formula  symmetry  case  method  remark  result  observed
RuAl7  P-1  -  TM  -  calculated bandgap energy 0.00 eV  -
Ga3P2As  I-4m2, no. 119  -3% (001) biaxial strain  PET-OMat-S (machine-learned potential)  -  total energy per atom referenced to zero strain 15.75 meV/atom; ⟨σ∥⟩ (tension positive) -3.998 GPa  -
In2Ga4AlN7  Imm2  -  GFN1-xTB (tight binding)  -  lowest zone-center optical phonon frequency (negative if imaginary) 52.12 cm⁻¹  -
Mg3Zn3S2Te3Se  Cm, no. 8  uniaxial [010] strain of +2%  PET-OMat-S (machine-learned potential)  -  volume per atom 27.3 A^3/atom  -
BaMgPd2In2  P-3m1  -  rSCAN  -  calculated bandgap energy 0.00 eV  -
VMnGa  I4mm, no. 107  uniaxial [001] strain of +0.75%  r²SCAN  -  lattice constant a 2.960 angstrom; c 8.584 angstrom; theoretical density 7.754 g cm⁻³; mean NN distance 2.458 angstrom; minimum first-shell distance around Ga 2.584 angstrom; longest center-to-vertex distance in the Ga coordination polyhedron 2.960 angstrom  -
Rb2LiIrCl6  I4/m, no. 87  -  SG4  -  volume per atom 24.0 A^3/atom  -
Ga2AlB3N2P4  Cm, no. 8  +1.5% (001) biaxial strain  r2SCANh  -  calculated lowest direct bandgap 1.046 eV  -
LiAgGa2Te4  I-42m, no. 121  -  r²SCAN  -  theoretical density 5.274 g cm⁻³; mean NN distance 2.676 angstrom; lattice constant a 6.063 angstrom; c 13.10 angstrom; average of the 4 shortest interatomic distances from the Te site 2.698 angstrom  -
In2Al5As4Sb3  R3m, no. 160  -  HSE06  -  ΔEf -0.38 eV per atom  -
AuCuGa2Te4  I-42m, no. 121  -  GGA-PBEsol  -  polycrystalline shear modulus in the Voigt-Reuss-Hill approximation 21.24 GPa; VRH Young's modulus 56.46 GPa; elastic stiffness c11 73.48 GPa; elastic stiffness c12 44.75 GPa; elastic stiffness c13 46.46 GPa; elastic stiffness c33 72.37 GPa  -
Mo2CuRuNi2Ga2  C222, no. 21  -  PET-OMat-S (machine-learned potential)  -  polycrystalline shear modulus in the Voigt-Reuss-Hill approximation 52.58 GPa; VRH Young's modulus 144.3 GPa; ν (Hill average) 0.372; longitudinal sound speed in the polycrystalline material 5.231 km/s; transverse elastic wave velocity in the polycrystal 2.360 km/s; ΘD (elastic) 332.9 K  -
MgGeO3  Pmma, no. 51  -  rev-vdW-DF2  without LO-TO splitting  highest-frequency Γ mode without LO–TO splitting 842 cm⁻¹  MgGeO3 (R-3): highest zone-centre phonon 719 cm⁻¹ (powder, 293 K, Raman spectroscopy)
Ba3GeO  Pm-3m, no. 221  -  GGA-PBEsol  without LO-TO splitting  highest-frequency Γ mode without LO–TO splitting 192 cm⁻¹  -
Sr2CaCo3Si6  C2/m, no. 12  -  optB86b-vdW  -  density of electronic states g(E) within roughly 0.4 eV on either side of the Fermi level 0.707 states/eV per atom  -
Nb2Ru  I4/mmm, no. 139  -  GGA-PBEsol  doubtful  (ρλ)_c 8.979 10⁻¹⁶ Ω m²  -
CuAl5  Pmmm, no. 47  -  EAM (force field)  -  volume per atom 15.9 A^3/atom  -
TaW4N5  Amm2, no. 38  -  r2SCAN+SOC  -  ΔEf -0.37 eV per atom  -
Sc4GaAl3N8  R3m, no. 160  -  HSE06  -  calculated lowest direct bandgap 2.187 eV; reciprocal of the direction-averaged inverse hole effective mass 0.536 m0  -
Cd4ZnSTe4  R3m, no. 160  -  HISS  -  calculated lowest direct bandgap 1.518 eV  -
Li4Cl3Br  Pm-3m, no. 221  -  WC  -  lowest zone-center optical phonon frequency (negative if imaginary) 93.85 cm⁻¹  -
Sr4CdPbP2As2  Pm  -  GGA-PBEsol  -  ΔEf -0.81 eV per atom  -
PbO2  I4/m, no. 87  uniaxial [110] strain of -1.5%  CHGNet 0.3.0 (machine-learned potential)  -  lowest zone-center optical phonon frequency (negative if imaginary) 57.55 cm⁻¹  -
BaCu2GeS4  P3_121, no. 152  at a pressure of 1 GPa  r²SCAN  -  volume per atom 21.3 A^3/atom  BaCu2GeS4 (P31) at ambient pressure: volume 21.65 Å³/atom (diffraction)